## ZnMnCdS3 [Imm2, orthorhombic], biaxial ε∥ = +1.5%, (001) plane
GGA-PBEsol results
a-axis lattice constant: 3.927 angstrom
lattice constant b: 3.944 angstrom
c: 16.48 angstrom
crystallographic density Dx: 4.279 g/cc
mean NN distance: 2.372 angstrom
minimum first-shell distance around Zn: 2.340 angstrom

## Pt6Si5 [P21/m], -2% uniaxial strain along [010]
SCAN results
mean density of states in a window of roughly ±0.4 eV centred on EF: 0.143 states/eV per atom

## ZrTaHfN3 [P3m1, trigonal]
PET-OMat-S (machine-learned potential) results
modulus of rigidity (Hill average): 116.0 GPa
isotropic Young's modulus in the Voigt–Reuss–Hill (VRH) scheme: 304.3 GPa
C11: 413.5 GPa
C12: 174.1 GPa
C13: 221.2 GPa
C33: 364.1 GPa

## Pb4Tl2Co3Ba [Cmcm, orthorhombic]
GGA-PBE results
average volume per atom: 25 Å³ per atom

## Ag3P [Pmm2, orthorhombic]
GGA-PBEsol results
remark: without LO-TO splitting
highest phonon wavenumber at q = 0 (without LO–TO splitting): 182 cm⁻¹

## hexagonal-diamond Ge
r²SCAN results
lowest optical-branch frequency at the BZ center (negative for an imaginary mode): 57.61 cm⁻¹

## TaBa2ScO6 [Pmm2, orthorhombic]
optB88-vdW results
calculated band gap: 1.1 eV
experimental value: TaBa2ScO6 (Fm-3m): band gap = 4.66 eV (powder, diffuse reflectance)

## ZnSn2O3 [P4mm, tetragonal]
HSE06@PBE results
calculated band gap: 1.8 eV